First-principles data

formula & space group & system & functional & remark & result & experiment \\
\hline
orthorhombic Ti4V2Ge5 & Ibam & - & r²SCAN & - & a-axis length 7.858 Å; b 16.62 Å; c-axis length 5.078 Å; theoretical density 6.576 g/cm3; mean NN distance 2.526 Å & - \\
CeNi & Cmcm & - & r²SCAN & - & a-axis length 3.531 Å; b 10.89 Å; c-axis length 4.173 Å; theoretical density 8.231 g/cm3; mean NN distance 2.758 Å; shortest Ce–X distance (X in the first shell) 2.796 Å & a = 3.77, b = 10.46, c = 4.37 Å (295 K, on the paper's own axes) \\
Zr3PtS6Se2 & P3m1 & -3% biaxial strain in the (0001) plane & HSE06+D3 & - & a-axis length 3.548 Å; c-axis length 24.39 Å; theoretical density 5.116 g/cm3; mean NN distance 2.509 Å; shortest Se–X distance (X in the first shell) 2.457 Å; longest Se bond length in the first coordination shell 2.648 Å & - \\
tetragonal Al2PSb & I-42d & - & HSE & - & a-axis length 5.820 Å; c-axis length 11.55 Å; theoretical density 3.509 g/cm3; mean NN distance 2.456 Å; shortest P–X distance (X in the first shell) 2.392 Å; longest P bond length in the first coordination shell 2.392 Å & - \\
monoclinic Ta2CrFeRu2 & C2/m & +3% uniaxial strain along [100] & r²SCAN & doubtful & a-axis length 8.677 Å; b 5.140 Å; c-axis length 4.839 Å; theoretical density 12.62 g/cm3; mean NN distance 2.586 Å; shortest Ta–X distance (X in the first shell) 2.850 Å & - \\
trigonal Sn4Pb2STe5 & P3m1 & +1.5% uniaxial strain along [11-20] & HSE & - & a-axis length 4.534 Å; c-axis length 21.69 Å; theoretical density 6.712 g/cm3; mean NN distance 2.988 Å; shortest S–X distance (X in the first shell) 2.654 Å; longest S bond length in the first coordination shell 3.271 Å & - \\
BaCa3Ge4O12 & Pm & - & GGA-PBEsol & - & a-axis length 5.360 Å; b 7.549 Å; c-axis length 5.363 Å; theoretical density 5.663 g/cm3; mean NN distance 2.007 Å; interaxial angle β in the conventional cell 90.25 ° & - \\
trigonal W2CrSe4Te2 & P3m1 & at 6 GPa & r²SCAN+rVV10 & - & a-axis length 3.284 Å; c-axis length 19.51 Å; theoretical density 9.025 g/cm3; mean NN distance 2.536 Å; shortest W–X distance (X in the first shell) 2.520 Å; longest W bond length in the first coordination shell 2.522 Å & - \\
rhombohedral Ge3Si4C3 & R3m & - & r²SCAN & - & a-axis length 3.434 Å; c-axis length 44.03 Å; theoretical density 4.058 g/cm3; mean NN distance 1.991 Å; shortest Ge–X distance (X in the first shell) 2.089 Å; longest Ge bond length in the first coordination shell 2.419 Å & - \\
tetragonal VFe6Ni7 & P4/mmm & at 1.5 GPa & r²SCAN & - & a-axis length 2.504 Å; c-axis length 24.87 Å; theoretical density 8.484 g/cm3; mean NN distance 2.499 Å; mean V-site bond distance (CN = 12) 2.537 Å & - \\
hexagonal CsEuTe2 & P6_3/mmc & - & GGA-PBEsol & - & a-axis length 4.599 Å; c-axis length 17.45 Å; theoretical density 5.613 g/cm3; mean NN distance 3.302 Å; shortest Cs–X distance (X in the first shell) 3.767 Å; longest Cs bond length in the first coordination shell 3.767 Å & - \\
1T-NbSe2 & P-3m1 & -2.4% uniaxial strain along [1-100] & r²SCAN+D3(BJ) & - & a-axis length 3.425 Å; c-axis length 6.274 Å; theoretical density 6.444 g/cm3; mean NN distance 2.586 Å; shortest Nb–X distance (X in the first shell) 2.586 Å; longest Nb bond length in the first coordination shell 2.597 Å & unstrained NbSe2 (1T, P-3m1): a = 3.53, c = 6.29 Å; unstrained NbSe2 (2H, P63/mmc): density 6.3 g/cm³ \\